DFT results

Q: What does DFT (PBE) give for Sc2BiLuO6 in P4/mmm?
A: The computed smallest direct gap is 1.391 eV.

Task: estimate the DFT (PBE) result for CaSi in P6_3/mmc.
Answer: formation energy 0.0 eV/atom
When CaSi (Cmcm) is measured, the formation enthalpy is -99.2 kJ/mol (give or take 0.023, at 298 K, from vapour pressures by Knudsen effusion).

Q: What does DFT (PBEsol) give for LiO3Cl in Pnma (remark: doubtful)?
A: The volume is 12 Å³/atom.

Task: estimate the DFT (PBEsol) result for NbKO3 in Amm2 (input structure: Amm2 (No. 38)) (remark: doubtful).
Answer: computed smallest direct gap 2.925 eV

Task: estimate the RPBE result for PtCo3GeSi3 in R3 (biaxial ε_∥ = +1.2%, (0001) plane).
Answer: density of states within about 0.2 eV of the Fermi level 0.472 states/eV per atom

Task: estimate the r2SCAN+D3(BJ)-ATM result for InScO3 in R3c.
Answer: shear modulus (Hill average) 76.67 GPa, Young's modulus (Hill average) 202.1 GPa, elastic constant C11 312.6 GPa, elastic constant C12 160.6 GPa and elastic constant C13 124.0 GPa

Task: estimate the DFT (PBE) result for PdNa2C2 in P-3m1.
Answer: volume 18 Å³/atom

Task: estimate the DFT-LDA result for BaSr2Sn3O6 in C2 (remark: doubtful: the gap is so narrow that the bands may be crossed or inverted).
Answer: computed smallest direct gap 0.022 eV